HSE06 run on cubic ZnCd3Se4 (space group P-43m, #215) finished: theoretical minimum direct band gap = 1.69 eV
HSE06 run on orthorhombic Pt3SrO6 (space group Cmmm, #65) finished: theoretical minimum direct band gap = 0.95 eV
HSE06 run on InBr (space group Cmcm) finished: theoretical minimum direct band gap = 1.67 eV [observed: smallest direct gap = 2.33 eV (2 K, polarised reflection)]
HSE06 run on stannite SnCdCu2Te4 finished: theoretical minimum direct band gap = 0.71 eV, theoretical fundamental gap including spin–orbit effects = 0.46 eV
HSE06+D3 run on scheelite strontium tungstate (space group I4_1/a, #88) finished: theoretical minimum direct band gap = 6.17 eV, theoretical fundamental gap including spin–orbit effects = 6.13 eV, density = 6.50 g/cm³, E_hull (compound itself excluded from the hull) = -98 meV atom⁻¹ [observed: density = 6.35 g/cm³ (scheelite, calculated from X-ray cell)]
HSE06 run on trigonal HfZnN2 (space group P3m1, #156) finished: theoretical minimum direct band gap = 3.73 eV
HSE06 run on monoclinic NbSr2N3 (space group C2/c, #15) finished: theoretical minimum direct band gap = 3.41 eV, theoretical fundamental gap including spin–orbit effects = 3.36 eV
HSE06+D3 run on monoclinic InHg2CuSe4 (space group Cm, #8) finished: theoretical minimum direct band gap = 0.33 eV, theoretical fundamental gap including spin–orbit effects = 0.27 eV, density = 7.20 g/cm³, E_hull (compound itself excluded from the hull) = 26 meV atom⁻¹